Calculated properties

WC gives CuAu-ordered InGaSb2 (P-4m2) (remark: doubtful) a modulus of rigidity (Hill average) of 19.99 GPa, a Young's modulus (Voigt–Reuss–Hill average) of 52.41 GPa, an elastic constant C11 of 70.15 GPa, an elastic constant C12 of 33.38 GPa, an elastic constant C13 of 34.84 GPa and an elastic constant C33 of 69.13 GPa.
PBE predicts that Ho5Fe3Al2 (I213) has an average volume per atom of 20.6 Å³/atom.
r2SCAN gives a sheet of In2ClBr (biaxially strained in plane by +3%) (remark: doubtful) an electron affinity χ of 2.57 eV.
RPBE predicts that Hf2N2S (P63/mmc) has an average volume per atom of 14.6 Å³/atom.
PBEsol gives Sr2RuNbO6 (I4/m) (-2% [110] uniaxial strain) an average DOS within approximately ±0.2 eV of the Fermi level of 0.330 states/eV per atom, a spin polarization near E_F of -72.81 %, a maximum local spin moment of 0.746 Bohr magnetons, an energy difference ΔE with respect to the unstrained lattice of 4.910 meV/atom and a uniaxial stress (tension positive) of -6.444 GPa.
PBEsol predicts that AlIn2GaO6 (R3) has a calculated density of 6.458 g/cm^3, a mean nearest-neighbour distance of 1.974 angstrom, a cell parameter a of 5.232 angstrom, a lattice parameter c of 13.74 angstrom and an average Al-site bond length (6 nearest neighbors) of 1.946 angstrom.
PBEsol gives ScNbO4 (P-4m2) an average volume per atom of 10.4 Å³/atom.
r2SCAN+rVV10 predicts that RuPdGeSi (P21) has a calculated E_gap of 0.00 eV.
Stillinger-Weber (force field) gives Zn4STe2Se (Pmm2) (remark: without LO-TO splitting) a highest phonon wavenumber at q = 0 (without LO–TO splitting) of 419 cm⁻¹.
vdW-DF-cx gives TaNbO5 (Pm) (+3% [001] uniaxial strain) an electron band mass of 0.79 m0.
MACE-MPA-0 (machine-learned potential) predicts that Ga2NP (P3m1) has an average volume per atom of 16.1 Å³/atom.
In experiments on AlN (P63mc), the shear modulus is 130 GPa (polycrystal, ultrasonic), the Young's modulus is 310 GPa (ceramic, 99.8% purity) and the Poisson's ratio is 0.24 (ceramic). PET-MAD-S 1.6 (machine-learned potential) predicts that AlN (F-43m) has a modulus of rigidity (Hill average) of 132.4 GPa, a Young's modulus (Voigt–Reuss–Hill average) of 323.0 GPa, an elastic constant C11 of 292.2 GPa, an elastic constant C12 of 141.8 GPa, an elastic constant C44 of 193.4 GPa and a Poisson's ratio (Voigt–Reuss–Hill average) of 0.220.